DFT results

* Fe (iron) in Fm3̄m, cubic, moments at tetrahedral angles: AM05 magnetic moment 0.0 Bohr magnetons per atom; vs expt.: Fe (bcc α): saturation moment per atom 2.2 μB
* Ti₃Si in Fm3̄m, cubic: DFT-r2SCAN magnetic moment 0.5 Bohr magnetons per atom
* Fe₃Co₃Pt₂ in Pmm2, orthorhombic: EV93 magnetic moment 1.8 Bohr magnetons per atom
* NpH2 in Fm-3m, +2.4% biaxial strain in the (001) plane: r2SCAN+SOC (remark: not the ground state) magnetic moment 1.2 Bohr magnetons per atom
* TiMnTe₄ in P3̄m1, trigonal: BEEF-vdW magnetic moment 0.5 Bohr magnetons per atom
* Ir2CoPdSi2 in P3m1: DFT-PBEsol magnetic moment 0.1 Bohr magnetons per atom
* RuPtCuAl in F4̄3m, cubic: MVS (remark: doubtful) magnetic moment 0.3 Bohr magnetons per atom
* UPdGe in P6̄2m, hexagonal: DFT-HSE06 magnetic moment 0.9 Bohr magnetons per atom
* Fe₃Co₄Ge₂ in P3̄m1, trigonal: DFT (LDA) magnetic moment 1.3 Bohr magnetons per atom
* UIr in P2₁/c, monoclinic, under uniaxial strain of +3% in the [010] direction: optPBE-vdW magnetic moment 0.7 Bohr magnetons per atom; vs expt.: unstrained UIr (P21/c): net moment 0.25 μB/atom
* Mn₂Pt₃Ni₂ in Cm, monoclinic: DFT-PBEsol magnetic moment 1.2 Bohr magnetons per atom
* TiVMo2O6 in R3: DFT-PBEsol (remark: doubtful) magnetic moment 0.1 Bohr magnetons per atom
* MnCuS₂ in R3̄m, rhombohedral, fixed MnPdS₂ cell: MVS magnetic moment 0.8 Bohr magnetons per atom
* Fe₃Pd₃Pt₂ in Pmmm, orthorhombic: TPSS magnetic moment 1.4 Bohr magnetons per atom
* OsTlI₆ in R3̄m, rhombohedral: DFT-PBEsol magnetic moment 0.0 Bohr magnetons per atom
* FeCo₂B in Pnma, orthorhombic, +1% (100) biaxial strain, out-of-plane dimension fixed: DFT-PBEsol magnetic moment 1.1 Bohr magnetons per atom